## Mn3Co4Ga [I4/mmm, no. 139], (100) surface, 9.9 Å film
r²SCAN+rVV10 results
density of states within about 0.2 eV of the Fermi energy: 0.770 states/eV per atom
spin polarization ratio near the Fermi energy: 15.92 %
maximum site-projected spin moment: 3.604 Bohr magnetons

## Sc2InAlN4 [Cmmm, no. 65]
DFT (r2SCAN) results
cell parameter a: 6.285 angstrom
unit cell dimension b: 8.916 angstrom
lattice parameter c: 3.124 angstrom

## PtPd5As [P4/mmm, no. 123], Ga_As, 1 in 4
DFT (PBEsol) results
substitution energy E_sub: -0.2 eV

## AuAg5Zn6 [Cmmm, no. 65], Al_Zn (next to 6 Ag and 2 Au), 1 in 18
SG4 results
remark: doubtful: it includes the strain energy of another functional's geometry
substitution energy E_sub: -0.2 eV

## NaBGeO4 [I-4, no. 82], (100) surface, 4.8 Å film
LAK results
calculated band gap: 5.0 eV

## Ti2VFe [P4/mmm, no. 123], (110) surface, 4.1 Å film
hybrid DFT (HSE06) results
WF: 4.1 eV

## TiPt2Al4 [R-3m, no. 166], (11-20) surface, 10.7 Å film
PET-OMat-S (machine-learned potential) results
surface energy σ: 1.4 J m⁻²

## Ba2Rh [P-3m1], neutral H interstitial, 36-atom cell
DFT (LDA) results
density of states within about 0.4 eV of the Fermi energy: 0.567 states/eV per atom

## HfSn3O8 [Cm, no. 8]
N12-SX results
calculated largest spacing between adjacent energy levels near the Fermi level: 4.296 eV
calculated HOMO-LUMO energy gap ΔEHL: 4.296 eV

## Ge11Si5 [P1, no. 1]
DFT (r2SCAN) results
cell parameter a: 3.955 angstrom
unit cell dimension b: 6.851 angstrom
lattice parameter c: 13.12 angstrom

## Sr5MgIn4 [P4/mmm], (110) surface, 5.7 Å film
HSE12s results
remark: doubtful: it includes the strain energy of another functional's geometry
surface energy σ: 0.5 J m⁻²

## Y3GaSi3 [Imm2, no. 44], (100) surface, 9.7 Å film
DFT (PBEsol) results
density of states within about 0.2 eV of the Fermi energy: 0.664 states/eV per atom

## SrPd4Ag [F-43m, no. 216], Ca_Sr, 1 in 4
SevenNet-l3i5 (machine-learned potential) results
substitution energy E_sub: -0.2 eV

## Y3Pd2 [R-3, no. 148], Zr_Y (10-fold site), 1 in 18
optB88-vdW results
remark: doubtful: it includes the strain energy of another functional's geometry
substitution energy E_sub: 0.7 eV

## Zn2Ga2N2SO [Pm, no. 6]
AK13 results
electron effective mass m*: 0.22 m₀

## Hf2ZrAuN [P4/mmm, no. 123]
DFT (r2SCAN) results
K0: 180 GPa

## L12 TiPt3 [Pm-3m, no. 221], Sc_Pt, 1 in 24
DFT (r2SCAN) results
density of states within about 0.4 eV of the Fermi energy: 0.689 states/eV per atom

## monoclinic ZrO2 [P2_1/c, no. 14], (001) surface, 10.4 Å film
WC results
calculated band gap: 3.6 eV
measured: bulk ZrO2 (P21/c): band gap 5.5 eV

## Ga3Al2P3Sb2 [R3m, no. 160]
r²SCAN+D3(BJ)+SOC results
remark: doubtful: it includes the strain energy of another functional's geometry
formation energy: -0.4 eV atom⁻¹

## Hf2VPt [P4/mmm]
DFT (r2SCAN) results
volume per atom: 18 Å3/atom

## Ta4Nb2C3 [P31m, no. 157], neutral Va_Ta (site 1 of 2), 27-atom cell
DFT (PBEsol) results
density of states within about 0.4 eV of the Fermi energy: 0.504 states/eV per atom

## zinc-blende InP [F-43m], Sb substituting for In, 1 in 16
DFT (r2SCAN) results
calculated largest spacing between adjacent energy levels near the Fermi level: 0.494 eV
calculated HOMO-LUMO energy gap ΔEHL: 0.434 eV
measured: undoped InP (sphalerite, F-43m): band gap 1.35 eV (at Γ)

## Cd2OS [Pnma], neutral S vacancy, 32-atom cell
DFT (PBEsol) results
calculated HOMO-LUMO energy gap ΔEHL: 0.156 eV
calculated largest spacing between adjacent energy levels near the Fermi level: 0.223 eV

## Ru3CoNiAl5 [P4mm, no. 99]
BEEF-vdW results
remark: doubtful: it includes the strain energy of another functional's geometry
formation energy: -0.7 eV atom⁻¹